First-principles data

HSE12s run on TaCr2 (I41/amd) finished: V/N = 13.4 Å3/atom; vs measured: TaCr2 (P63/mmc): volume 14.11 Å³/atom (diffraction)
DFT-r2SCAN run on face-centered cubic platinum, ε_[111] = +1%, uniaxial finished: V/N = 15.3 Å3/atom; vs measured: unstrained Pt (Fm-3m): volume 15.09 Å³/atom (diffraction)
DFT-HSE06 run on Mg2Pb3S3Se2 (R-3m, #166) finished: V/N = 24.0 Å3/atom
DFT-PBEsol run on Mg3TaRh4 (R-3m, #166) finished: V/N = 14.8 Å3/atom
DFT (LDA) run on Mg2Te3O (P2_1, #4) finished: V/N = 24.9 Å3/atom
r²SCAN+D3(BJ)-ATM run on TiSnO4 (I4_1md, #109) finished: V/N = 11.2 Å3/atom
DFT (LDA) run on ZrNbAlC (P6_3mc, #186) finished: V/N = 15.2 Å3/atom
rVV10 run on Ti2ZrS4Se2 (P3m1, #156), (0001) in-plane biaxial strain of +1% finished: V/N = 22.0 Å3/atom
DFT-HSE06 run on ordered Sn0.5Si0.125Ge0.375 (R3m, #160) finished: V/N = 28.4 Å3/atom
DFT-PBEsol run on LaOsSi3 (Fmm2) finished: V/N = 17.9 Å3/atom
OFR2 run on Sr3Hf2TiPt6 (Cmmm, #65) finished: V/N = 20.5 Å3/atom
mBEEF run on GaAlBi2 (R3m) finished: V/N = 32.1 Å3/atom